Calculated properties

formula; symmetry; case; experimental value; functional; result
CrSCl; Pmmn, no. 59; -; -; DFT (LDA); "largest spin moment on one atom 2.712 μB; magnetocrystalline anisotropy (positive for an easy axis) -0.013 meV/atom; magnetocrystalline anisotropy per volume (positive for an easy axis) -0.107 MJ/m³; orbital moment of the most magnetic element -0.030 μB"
Ga4Ni5Mn; P4/mmm, no. 123; at 5 GPa; -; DFT (PBEsol); net magnetic moment 0.40 μB/atom
Cd6S2SeTe3; P3m1; -1% uniaxial strain along [0001]; -; SevenNet-l3i5 (machine-learned potential); volume 31.6 Å³/atom
PbFe; P6/mmm, no. 191; spins parallel; -; PBEsol+SOC; net magnetic moment 1.10 μB/atom
Al2Co4MoTa; P4/mmm, no. 123; +1.5% biaxial strain in the (001) plane; -; LDA (VWN); "density of states within about 0.2 eV of the Fermi level 0.925 states/eV per atom; spin polarisation near the Fermi level -27.56 %; largest spin moment on one atom 0.849 μB"
Mg2Ga2S5; P-3m1; -2% biaxial strain in the (0001) plane; -; rev-vdW-DF2; volume 19.6 Å³/atom
NaCl-type RbH; -; -; band gap 4.91 eV (powder, optical transmission); r2SCAN+rVV10; calculated band gap 3.24 eV
1T-HfTe2; P-3m1, no. 164; -1.6% uniaxial strain along [11-20]; -; OFR2; "density of states within about 0.2 eV of the Fermi level 0.221 states/eV per atom; mean Fermi velocity 3.974 10⁵ m/s"
Sr3As2O8; R-3m, no. 166; on the lattice of Sr3Nb2O8; -; DFT (r2SCAN); "mean distance to the nearest neighbour 1.890 Å; mean distance from the As site to its 4 nearest neighbours 1.714 Å"
SnSc4SbTe2; P2/m, no. 10; on the lattice of Sc4SnAsTe2; -; DFT (r2SCAN); "mean distance to the nearest neighbour 2.869 Å; mean distance from the Sb site to its 6 nearest neighbours 2.863 Å"
SnCuAu2; P4/mmm, no. 123; -; -; DFT (PBEsol); formation energy -0.02 eV/atom
SnZnO2; P21/m; at 15 GPa; -; r2SCAN+D3(BJ); "longest distance from Sn to its first shell of neighbours 2.196 Å; change in volume -15.35 %"
cobaltite (CoAsS); -; -; band gap 0.6 eV (cobaltite, 298 K); HSEsol; calculated band gap 1.68 eV
RhCoHf2; P4/mmm, no. 123; -; -; DFT (r2SCAN); formation energy -0.60 eV/atom
M'-LuTaO4; P2/c; +1% biaxial strain in the (100) plane; -; DFT (r2SCAN); "longest distance from Lu to its first shell of neighbours 2.598 Å; strain normal to the (100) plane -0.596 %"
quartz (SiO2); P3_221, no. 154; +3.6% shear strain between [11-20] and [0001]; unstrained SiO2 (hexagonal, P3121): band gap 8.9 eV (direct); DD-RSH-CAM; calculated band gap 10.68 eV